compound; symmetry; method; cell volume per atom [A^3/atom]; observed
ordered Zr0.2Ti0.8N; C2/m; GGA-PBEsol; 9.8; -
ordered Al0.25Ga0.75Se; P3m1; PBE+D3(BJ); 24.8; -
Mo6CoAl; Pm-3; GGA-PBE; 14.9; -
Li3AuS2; Ibam; GGA-PBEsol; 16.9; volume 17.04 Å³/atom (153 K, diffraction)
PtCu4; R-3m; MEAM (force field); 12.7; -
MnP-type PtGe; Pnma; GGA-PBE; 17.0; volume 16.14 Å³/atom (diffraction)
VTaC2; R-3m; PET-OMat-S (machine-learned potential); 10.2; -
Si2GeC; P-4m2; PET-OMAD-S (machine-learned potential); 15.0; -
CsBa; Pm-3m; GGA-PBE; 66.2; -
Zr3Au4Pb2; P-62m; optB88-vdW; 21.0; -
InSbSeTe2; R3m; MACE-MPA-0+D3(BJ) (machine-learned potential); 28.9; -
Cd6Se3Te2S; Cm; PET-OMAD-S (machine-learned potential); 29.4; -